Simulation summary

CuZn6Zr2 (P6/mmm)
functional: DFT (r2SCAN)
N(E) within ~0.2 eV of E_F: 0.436 states/eV per atom

molybdenum trisulfide (P63)
functional: SCAN
computed E_g (direct): 0.772 eV

HfPd2Sr (P4/mmm)
functional: hybrid DFT (HSE06)
cell volume per atom: 22 A^3/atom

calcium peroxide (C2/c)
functional: r2SCAN+D4
remark: without LO-TO splitting
highest Γ-point phonon frequency: 895 cm-1

Ag5O3Zr (P31m)
functional: DFT (LDA)
cell volume per atom: 14 A^3/atom

NbW (Cmmm)
functional: HSEsol
N(E) within ~0.2 eV of E_F: 0.625 states/eV per atom
mean carrier speed at the Fermi energy: 7.486 10⁵ m/s

ramsdellite TiO2 (Pnma), at 10 GPa
functional: rigid-ion Morse (force field)
cell volume per atom: 11 A^3/atom
experiment: TiO2 (Pnma) at ambient pressure: volume 11.43 Å³/atom (diffraction)

Ca2MnO3 (Immm)
functional: PBEsol+DMFT
largest lasting magnetic moment of any d shell in the paramagnetic regime: 4.127 μ_B
largest instantaneous d-shell moment m_inst: 4.230 μ_B

BiBr2LaO2 (P4mm)
functional: DFT (r2SCAN)
cell volume per atom: 22 A^3/atom

Rh2Ta (P63/mmc)
functional: hybrid DFT (HSE06)
N(E) within ~0.2 eV of E_F: 0.656 states/eV per atom

BaSr (P-6m2)
functional: RPA@r2SCAN
remark: doubtful: it includes the strain energy of another functional's geometry
formation energy: 0.0 eV per atom

SrNbNO2 (P4mm), +3% shear strain between [100] and [001]
functional: optB88-vdW
computed band gap: 1.3 eV
experiment: unstrained SrNbNO2 (phase not stated): band gap 1.8 eV

As2Cu2Ga4S3Se (C2)
functional: MVS
harmonic mean of the directional hole effective masses: 0.443 m₀

GeSi3TaTi (C2)
functional: r2SCAN+D3(BJ)
formation energy: -0.5 eV per atom

Rh2O3(II)-type indium oxide, uniaxial strain ∥ [010]: +0.75%
functional: r2SCAN+D4
computed band gap: 1.6 eV
experiment: unstrained In2O3 (Ia-3): band gap 2.95 eV (ceramic, diffuse reflectance)

AgAs4Au2Ba4Cu (Imm2)
functional: DFT (r2SCAN)
formation energy: -1.0 eV per atom

CSi2 (I-4m2)
functional: DFT-PBEsol
computed band gap: 0.0 eV

HfPt2Au (I4/mmm)
functional: HISS+SOC
N(E) within ~0.2 eV of E_F: 0.238 states/eV per atom
mean carrier speed at the Fermi energy: 8.263 10⁵ m/s

BeCd2S2Se (Imm2)
functional: vdW-DF2
K_0: 53 GPa

Al2As6Ga3Tl (P3m1)
functional: hybrid DFT (HSE06)
cell volume per atom: 24 A^3/atom

Pd5Al (C2/m), on the lattice of Pd5Sn
functional: r2SCAN-L
N(E) within ~0.2 eV of E_F: 0.867 states/eV per atom

Ge4S4SeSn2Te (Cm), -1.5% (001) biaxial strain, out-of-plane dimension fixed
functional: PET-MAD-S 1.6 (machine-learned potential)
remark: doubtful: it relaxed to a cell whose proportions differ from the given one's by over 8%; without LO-TO splitting
highest Γ-point phonon frequency: 274 cm-1

BeCs2K2Sb2 (R-3m), same cell size and shape as Cs2K2BeAs2
functional: hybrid DFT (HSE06)
computed E_g (direct): 1.971 eV

MgTa2O6 (Amm2)
functional: vdW-DF3-opt2
remark: doubtful
electron effective mass m*: 1.48 m₀

O2S3Sb2Sr2 (C2/m), (001) plane strained biaxially by -1.2%
functional: hybrid DFT (HSE06)
computed E_g (direct): 1.805 eV
experiment: unstrained O2S3Sb2Sr2 (P21/c): band gap 2.44 eV (powder, diffuse reflectance)

AgPt2V (P4/mmm)
functional: DFT-PBEsol
Debye temperature Θ_D from the average sound velocity: 321.1 K

AsB3PSb (P3m1), at 4 GPa
functional: evGW@r2SCAN
computed E_g (direct): 2.527 eV

lithium gallium selenide (P3m1)
functional: DFT (LDA)
cell volume per atom: 22 A^3/atom
experiment: LiGaSe2 (Pna21): volume 22.98 Å³/atom (diffraction)

Zr2Ta2C3Si (Imm2)
functional: DFT (r2SCAN)
lattice parameter a: 4.758 angstrom
b-axis lattice constant: 4.782 angstrom
length of lattice vector c: 9.482 angstrom
calculated density: 9.368 g/cc
⟨d_NN⟩: 2.264 angstrom

Ga3Ni2Pt (P4/mmm)
functional: PET-OMat-S (machine-learned potential)
c44: 46.54 GPa
VRH Poisson's ratio: 0.418
longitudinal wave velocity of the polycrystalline aggregate: 4.148 km s⁻¹
polycrystalline transverse sound velocity: 1.557 km s⁻¹
Debye temperature Θ_D from the average sound velocity: 221.8 K

Zn5Se2S2Te (Imm2)
functional: TASK
harmonic mean of the directional hole effective masses: 0.410 m₀

Ru2Y2Zn (Immm), strained +3.6% in shear between [010] and [100]
functional: PET-MAD-S 1.6 (machine-learned potential)
remark: without LO-TO splitting
highest Γ-point phonon frequency: 211 cm-1